Simulation summary

PET-MAD-S 1.6 (machine-learned potential) run on TaWMo2As4 (space group Pmm2) finished: lowest ω_opt(Γ) (< 0 if imaginary) = 87.25 1/cm
GGA-PBEsol run on In2C3N6 (space group R32) finished: Debye temperature from elastic constants = 378.8 K
PET-OMAD-S+D3(BJ) (machine-learned potential) run on Si2STe2Se (space group Cm) finished: incompressibility = 18 GPa
HSE run on Pb6STe5 (space group C2/m) (remark: doubtful) finished: conduction-band effective mass = 0.14 m_e
r²SCAN+SOC run on L12 CrPt3 (space group Pm-3m), +1.5% biaxial strain in the (110) plane finished: magnetic moment = 0.76 μB/atom [lab value: unstrained Cr0.25Pt0.75 (Pm-3m): saturation moment per atom 0.63 μB (spontaneous magnetization)]
HSE run on Cu2ZnSnSe3S (space group Cm) finished: calculated lowest direct band-gap energy E_dir = 0.804 eV [lab value: Cu2ZnSn(S0.25Se0.75)4 (alloy, kesterite, I-4): optical gap 1.1 eV (film, solar cell absorber, S/(S+Se) ratio by EDS, external quantum efficiency)]
GGA-PBEsol run on CoCu2In2 (space group P3m1) finished: near-Fermi-level density of states (DOS, window half-width ≈ 0.2 eV) = 0.733 states/eV per atom, spin polarization near the Fermi level = -32.48 %, largest atomic spin magnetic moment = 0.656 μB
HSE run on VPtGa2 (space group P4/mmm) finished: near-Fermi-level density of states (DOS, window half-width ≈ 0.2 eV) = 0.453 states/eV per atom, Fermi velocity averaged over the Fermi surface = 5.293 10⁵ m/s, arithmetic mean of the Voigt and Reuss shear moduli = 59.93 GPa, E_Hill = 161.9 GPa, elastic stiffness coefficient c11 = 349.2 GPa, elastic stiffness coefficient c12 = 54.62 GPa